1. Co4Pd (R-3m), FM state: LDA (remark: doubtful: it includes the strain energy of another functional's geometry) formation enthalpy 0.11 eV per atom
2. molybdenum trioxide (MoO3) (Cmcm): rev-vdW-DF2 average volume per atom 12.7 Å^3/atom; vs measured: MoO3 (Pnma): volume = 12.69 Å³/atom (diffraction)
3. Re2MoTe6 (C2/m): SCAN mean density of states in a window of roughly ±0.2 eV centred on EF 0.573 states/eV per atom
4. SiN2 (Pa-3), +2.4% uniaxial strain along [001]: LDA (remark: doubtful) hole effective mass (harmonic mean over directions) 0.713 m_0
5. Ti3Ga (I4/mmm): r2SCAN unit-cell edge length a 3.899 angstrom, unit cell dimension c 8.548 angstrom, density 5.451 g cm⁻³, average nearest-neighbor distance ⟨dNN⟩ 2.757 angstrom, shortest Ti–X distance (X in the first shell) 2.757 angstrom, distance from titanium to the furthest atom in its first coordination sphere 2.893 angstrom
6. Ag2Cu7 (P-31m): PBEsol formation enthalpy 0.09 eV per atom
7. V4Ni (Fmmm): SevenNet-0 (machine-learned potential) average volume per atom 13.0 Å^3/atom
8. Al4Bi2SeS (I-4m2): HSE06 average volume per atom 22.1 Å^3/atom
9. Cu5RuAl6 (Cmmm): PET-OMat-S (machine-learned potential) modulus of rigidity (Hill average) 43.37 GPa, VRH Young's modulus 117.2 GPa, isotropic Poisson ratio (VRH) 0.351, polycrystalline longitudinal elastic wave velocity vl 5.594 km/s, shear sound speed (polycrystalline) 2.679 km/s, θD from elastic constants 378.6 K
10. Lu2O2Cl5 (Cmmm), lattice fixed to that of U2O2Cl5: PBEsol average nearest-neighbor distance ⟨dNN⟩ 2.404 angstrom, average Lu-site bond length (2 nearest neighbors) 2.086 angstrom
11. Zr2Ni2GeSb (I-42d): WC theoretical Eg 0.00 eV
12. ZnInAlTe4 (I-4): PET-OMAD-S (machine-learned potential) single-crystal elastic constant C44 25.51 GPa, isotropic Poisson ratio (VRH) 0.249, polycrystalline longitudinal elastic wave velocity vl 3.117 km/s, shear sound speed (polycrystalline) 1.803 km/s, θD from elastic constants 188.7 K
13. Sr2CuO2I (R-3m), -2.4% biaxial strain in the (0001) plane: LDA ΔE vs. the undeformed cell 9.346 meV atom⁻¹, average in-plane normal stress (+ tensile, − compressive) -2.745 GPa
14. Cr2AlInSe6 (Cm), AFM stacking of FM (001) layers: sX-LDA net magnetic moment μ 0.00 μB/atom
15. HfPdPb (Pnma), lattice fixed to that of HfCuPb: BLYP mean density of states in a window of roughly ±0.4 eV centred on EF 0.595 states/eV per atom
16. Nb2Ir2GaBi (I-42d), on the lattice of Nb2Co2GaBi: HSE06 bulk modulus 346 GPa
17. Ga3PAs2 (P-3m1), on the lattice of In3PAs2: PBEsol+D3 mean density of states in a window of roughly ±0.2 eV centred on EF 0.599 states/eV per atom
18. Pd2CoNi4 (Imm2): HSE12s theoretical Eg 0.00 eV
19. AuAlS2 (I-42d): LDA CBM effective mass 0.14 m_0
20. C14H18Ag2Cl4P2 (C2/m): HSE06+D3(BJ) theoretical Eg 0.90 eV
21. PNO2Cl6 (C2/m): rev-vdW-DF2 density 2.297 g cm⁻³, average nearest-neighbor distance ⟨dNN⟩ 1.861 angstrom, b 6.644 angstrom, lattice angle β of the conventional cell 101.0 deg, mean distance between the Cl site and its first-shell neighbors 2.170 angstrom
22. Mg2Zn6SeSTe6 (Cm): r2SCAN theoretical lowest direct bandgap 1.909 eV
23. SrAu2SnSe4 (I222): r2SCAN average volume per atom 28.8 Å^3/atom
24. Mg2LaTaO6 (R-3), 10 GPa: rMS-RPBEl average volume per atom 12.4 Å^3/atom
25. InAlPAs (Pmm2): GW (G0W0 from PBE) theoretical lowest direct bandgap 1.784 eV
26. C5H8Cl8Nb2O5 (P21/c): DD-r2SCANH theoretical Eg 4.88 eV
27. TaNb2Ni2Al7 (Cm), biaxial ε∥ = +2%, (100) plane: r2SCAN distance from aluminum to the furthest atom in its first coordination sphere 3.046 angstrom, strain along the (100) plane normal -1.097 %
28. MgGeH6 (R-3): SevenNet-l3i5 (machine-learned potential) formation enthalpy 0.16 eV per atom
29. Pt4Cu3 (R3), uniaxial strain ∥ [1-100]: -1.5%: MS-B86bl mean density of states in a window of roughly ±0.2 eV centred on EF 0.805 states/eV per atom
30. Ga2Te2ClBr (Cm): MS-PBEl (remark: doubtful: it includes the strain energy of another functional's geometry) formation enthalpy -0.62 eV per atom
31. XeC2O4F2 (C2/m), 3 GPa: r2SCAN+D3(BJ) average volume per atom 14.0 Å^3/atom
32. BaSiP2O8 (C2/m): MACE-MPA-0 (machine-learned potential) min. optical phonon freq. at Γ (imag. as negative) 69.77 cm^-1